DFT results

When CdHfMgZn (I4/mmm) is calculated with SG4, the density of states within about 0.4 eV of the Fermi level is 0.398 states/eV per atom.

We ran r²SCAN+D3(BJ) on C$_{14}$H$_{12}$Ag$_2$F$_6$N$_4$O$_4$ (P$\bar{1}$) (remark: doubtful) and found that its hole mass (harmonic mean over directions) is 2.925 m_e.

We ran DD-RSH-CAM on Cl$_6$NS$_2$Sb (Immm) (6 GPa) and found that its theoretical smallest direct gap is 2.864 eV.

When AuLaOS (Cmme) is calculated with BLYP (remark: doubtful: it includes the strain energy of another functional's geometry), the formation energy is -2.01 eV per atom.

When Mo2ZnN (P63/mmc) is calculated with LAK, the density of states within about 0.2 eV of the Fermi level is 0.349 states/eV per atom.

We ran PBEsol+DMFT on cobalt distannide (I4/mcm) and found that its largest lasting moment of a d shell in the paramagnet is 0.174 μB, its largest instantaneous moment of a d shell is 1.394 μB and its mass enhancement of the quasiparticles is 1.363.

We ran HSE06+D3 on C4H6N4O3S2 (P-1) (at 3 GPa) and found that its electron effective mass is 2.28 electron masses.

We ran DFT (r2SCAN) on Cu$_2$O$_5$Sr$_2$ (Pbam) (+1.2% [100] uniaxial strain) and found that its longest distance from Cu to its first shell of neighbours is 2.098 Å and its mean transverse strain is -0.310 %.

When Ag$_2$CoS$_4$Sn (I$\bar{4}$2m) is calculated with DFT (r2SCAN), the theoretical band gap is 0.43 eV.

When Mg2Pb5S5Se2 (R3m) is calculated with SCAN, the theoretical smallest direct gap is 0.874 eV.

We ran DFT (LDA) on PdNi2 (P-3m1) and found that its magnetic moment is 0.52 μB per atom.

When Co$_2$Si$_2$U (Fmmm) (+1% biaxial strain parallel to (001)) is calculated with DFT (r2SCAN), the density of states within about 0.4 eV of the Fermi level is 0.666 states/eV per atom, the spin polarisation near the Fermi level is 13.98 % and the largest spin moment on one atom is 2.139 μB.

When HfO$_8$Si$_2$Sn (I$\bar{4}$m2) is calculated with LAK, the volume is 10.7 Å³ per atom.

When BiS$_3$Sc (R3c) (+2% biaxial strain parallel to (0001)) is calculated with hybrid DFT (HSE06) (remark: doubtful: two programs disagree under PBEsol), the hole mass (harmonic mean over directions) is 0.984 m_e.

We ran DFT (r2SCAN) on AuCo$_2$Cu$_2$In (P3m1) (4 GPa) and found that its density of states within about 0.2 eV of the Fermi level is 0.721 states/eV per atom, its spin polarisation near the Fermi level is -58.63 % and its largest spin moment on one atom is 1.494 μB.

We ran DFT-PBEsol on CoHf$_3$Ni$_2$Si$_3$ (P3m1) (remark: doubtful) and found that its density of states within about 0.2 eV of the Fermi level is 0.605 states/eV per atom.

When Cd5Se4Te (R3m) is calculated with Stillinger-Weber (force field), the shear modulus (Hill average) is 27.57 GPa, the Young's modulus (Hill average) is 69.90 GPa, the elastic constant C11 is 87.74 GPa, the elastic constant C12 is 31.59 GPa, the elastic constant C13 is 29.51 GPa and the elastic constant C33 is 94.84 GPa.

We ran r²SCAN+rVV10 on tetragonal perovskite monostrontium ruthenate (I4/mcm) (4.5 GPa) and found that its magnetic moment is 0.40 μB per atom. Measurements on SrRuO3 (orthorhombic) at ambient pressure find a saturation moment per atom of 0.28 μB (low temperature).

We ran WC on Zr4Au4AlGa3 (P-43m) (+3% uniaxial strain along [001]) and found that its theoretical smallest direct gap is 0.410 eV.

We ran MACE-MPA-0 (machine-learned potential) on Ge$_3$Si$_6$Sn (R3m) and found that its elastic constant C44 is 32.96 GPa, its Poisson's ratio (Hill average) is 0.280, its Vickers hardness (empirical estimate) is 5.773 GPa, its longitudinal speed of sound in a polycrystal is 5.808 km/s, its transverse speed of sound in a polycrystal is 3.212 km/s and its elastic Debye temperature is 376.7 K.

We ran MACE-MPA-0 (machine-learned potential) on wurtzite-stannite Ag$_2$HgSe$_4$Sn (-2% [001] uniaxial strain) and found that its volume is 29.1 Å³ per atom. In the lab, unstrained Ag2HgSe4Sn (Pmn21) shows a volume of 27.13 Å³/atom (diffraction).

We ran DFT (r2SCAN) on CaFeN$_3$ (Cmcm) and found that its density of states within about 0.2 eV of the Fermi level is 0.599 states/eV per atom.

We ran DFT-PBEsol on Cu$_2$LaO$_4$Sc (P$\bar{3}$m1) and found that its electron effective mass is 0.99 electron masses.

We ran DFT-PBEsol on NaAg3VTe4 (P-43m) and found that its density of states within about 0.2 eV of the Fermi level is 0.391 states/eV per atom, its spin polarisation near the Fermi level is 99.98 % and its largest spin moment on one atom is 1.219 μB.